{"formula": "Zn5Mn2Sb", "sg": "I4mm", "xc": "PBEsol+DMFT", "remark": "not the ground state", "max. long-lived d moment (PM state) [μ_B]": 3.304, "largest instantaneous d-shell magnetic moment [μ_B]": 3.465}
{"formula": "Ba6ZrO8", "sg": "Fm-3m", "xc": "rigid-ion Morse (force field)", "Voigt–Reuss–Hill shear modulus [GPa]": 31.79, "VRH-averaged elastic modulus E [GPa]": 80.55, "elastic stiffness coefficient c11 [GPa]": 116.9, "elastic stiffness coefficient c12 [GPa]": 27.97, "elastic stiffness coefficient c44 [GPa]": 25.33, "νH": 0.267}
{"formula": "In4ZrTe4", "sg": "P-1", "xc": "PET-OMAD-S+D3(BJ) (machine-learned potential)", "lowest zone-centre optic mode frequency (negative when imaginary) [1/cm]": 17.81}
{"formula": "WPO4", "sg": "Cmcm", "case": "at 15 GPa", "xc": "r2SCAN", "remark": "doubtful: the cells may be in different spin or electronic states, so their differences needn't come from the stated change", "average volume per atom [A^3/atom]": 9.9}
{"formula": "Lu4ScAl5", "sg": "P4/mmm", "xc": "PBEsol", "average DOS within approximately ±0.2 eV of the Fermi level [states/eV per atom]": 0.415}
{"formula": "vanadium disulfide (VS2)", "sg": "P-6m2", "xc": "r²SCAN+D3(BJ)", "optical reflectivity at a wavelength of 589 nm [%]": 41.35, "real part of the complex refractive index at 589 nm": 3.853, "optical constant k at λ = 589 nm": 1.651, "real part of the complex refractive index at 193 nm": 1.220, "optical constant k at λ = 193 nm": 1.870}
{"formula": "C10F8", "sg": "P21/c", "case": "+0.8% uniaxial strain along [010]", "xc": "PET-OMat-S+D3(BJ) (machine-learned potential)", "average volume per atom [A^3/atom]": 13.1, "expt.": "unstrained C10F8 (P21/c): volume 11.76 Å³/atom (100 K, diffraction)"}
{"formula": "Li3AuZn", "sg": "C2/c", "xc": "HSE06", "average volume per atom [A^3/atom]": 15.3}
{"formula": "AgBiTe2", "sg": "R3m", "xc": "vdW-DF3-opt2", "remark": "doubtful: it includes the strain energy of another functional's geometry", "E_f [eV atom⁻¹]": 0.05}
{"formula": "Zn4Cd6SeSTe8", "sg": "P1", "case": "-0.5% biaxial strain in the (001) plane", "xc": "HSE06", "calculated Eg^dir [eV]": 1.644}
{"formula": "Tl2RhF6", "sg": "Fm-3m", "case": "-3% uniaxial strain along [110]", "xc": "PBEsol+DMFT", "remark": "doubtful: the cells may differ in a second way, such as a distortion that only some of them made, so their differences needn't come from the stated change", "calculated electronic band gap [eV]": 0.00}
{"formula": "chalcopyrite magnesium germanium arsenide", "case": "-1.2% biaxial strain in the (100) plane", "xc": "SevenNet-l3i5+D3(BJ) (machine-learned potential)", "ΔE vs. the undeformed cell [meV per atom]": 1.233, "mean in-plane normal stress in the tension-positive convention [GPa]": -0.681}
{"formula": "Pb2AlNbO6", "sg": "Fm-3m", "case": "on the lattice of Ba2AlNbO6", "xc": "PBEsol", "bulk elastic modulus [GPa]": 152}
{"formula": "Mo2Al3", "sg": "I4/mmm", "case": "at 6 GPa", "xc": "LDA", "average volume per atom [A^3/atom]": 14.3}
{"formula": "D022 niobium trialuminide", "sg": "I4/mmm", "xc": "WC", "average DOS within approximately ±0.2 eV of the Fermi level [states/eV per atom]": 0.164, "Fermi-surface average of vF [10⁵ m/s]": 2.904}
{"formula": "NbTaGe", "sg": "I4/mmm", "xc": "PBEsol", "average volume per atom [A^3/atom]": 17.0}
{"formula": "TiNbGe2Si2", "sg": "F222", "xc": "LDA", "average volume per atom [A^3/atom]": 14.6}
{"formula": "Hf5C4O", "sg": "Immm", "xc": "SevenNet-0 (machine-learned potential)", "Voigt–Reuss–Hill shear modulus [GPa]": 128.7, "VRH-averaged elastic modulus E [GPa]": 326.2, "νH": 0.267, "speed of sound (longitudinal, polycrystalline) [km/s]": 5.627, "aggregate shear-wave velocity VS [km/s]": 3.171, "elastic-constant Debye temperature TD [K]": 453.6}
{"formula": "Ga3Al3Sb2PAs3", "sg": "Cm", "case": "+3% uniaxial strain along [100]", "xc": "evGW0@PBEsol", "calculated electronic band gap [eV]": 1.32}
{"formula": "LaCrCl2F4", "sg": "I4/mmm", "case": "spins ferromagnetic", "xc": "r2SCAN", "average volume per atom [A^3/atom]": 22.9}
{"formula": "SiC2N4", "sg": "Pn-3m", "case": "+2.4% biaxial strain in the (111) plane", "xc": "HSE06", "average volume per atom [A^3/atom]": 20.4}
{"formula": "BiTl2FeO6", "sg": "R3", "xc": "r2SCAN", "remark": "not the ground state; doubtful", "electron effective mass [mₑ]": 1.14}
{"formula": "carbon ditelluride (CTe2)", "sg": "Pa-3", "case": "at 2 GPa", "xc": "SCAN", "remark": "doubtful: it includes the strain energy of another functional's geometry", "enthalpy relative to the P42/mnm phase [meV per atom]": -21.76}
{"formula": "Hf6VSb2", "sg": "P-62m", "case": "+5.4% shear strain between [1-100] and [0001]", "xc": "r2SCAN", "⟨dNN⟩ [Å]": 2.786, "minimum first-shell distance around V [Å]": 2.584, "distance from V to its farthest first-shell neighbor [Å]": 2.669}
{"formula": "WPd6Ga", "sg": "P4/mmm", "case": "-1% biaxial strain in the (100) plane", "xc": "r2SCAN", "unit-cell parameter c [Å]": 7.764, "density [g/cm³]": 12.61, "⟨dNN⟩ [Å]": 2.718, "minimum first-shell distance around Pd [Å]": 2.704, "distance from Pd to its farthest first-shell neighbor [Å]": 2.792, "strain perpendicular to the (100) plane [%]": 1.110}
{"formula": "Co4Fe5Ni", "sg": "P2/m", "xc": "PET-OMat-S (machine-learned potential)", "Voigt–Reuss–Hill shear modulus [GPa]": 64.63, "VRH-averaged elastic modulus E [GPa]": 172.5, "νH": 0.334, "speed of sound (longitudinal, polycrystalline) [km/s]": 5.584, "aggregate shear-wave velocity VS [km/s]": 2.786, "elastic-constant Debye temperature TD [K]": 413.0}
{"formula": "FePd5Sb", "sg": "P4/mmm", "case": "-2.25% uniaxial strain along [110], other dimensions held", "xc": "PBEsol", "calculated electronic band gap [eV]": 0.00}
{"formula": "EuS2", "sg": "P21/c", "xc": "r²SCAN+SOC", "average DOS within approximately ±0.4 eV of the Fermi level [states/eV per atom]": 1.225, "largest atomic spin magnetic moment [μ_B]": 6.170, "largest magnitude of the atomic orbital moment μL [μ_B]": 0.537}
{"formula": "α-NbO2", "sg": "I41/a", "xc": "r2SCAN", "cell length a [Å]": 13.72, "unit-cell parameter c [Å]": 5.992, "density [g/cm³]": 5.881, "⟨dNN⟩ [Å]": 1.954, "expt.": "a = 13.71, c = 5.985 Å (tetragonal, distorted rutile superstructure, X-ray diffraction), density 5.9 g/cm³ (X-ray)"}
{"formula": "Rb2KAu3Bi2", "sg": "R-3m", "xc": "PBEsol", "lowest zone-centre optic mode frequency (negative when imaginary) [1/cm]": 14.81}
{"formula": "Ag2CrSe2F", "sg": "Pmmn", "case": "spins alternating (010) planes", "xc": "mBEEF", "remark": "doubtful: it includes the strain energy of another functional's geometry", "energy referenced to the state obtained from a ferromagnetic (FM) initial guess [meV per Cr atom]": 46.15}
{"formula": "Fe2NiB", "sg": "I-4", "case": "+3% uniaxial strain along [100]", "xc": "HSE06", "net magnetic moment μ [μB per atom]": 1.56}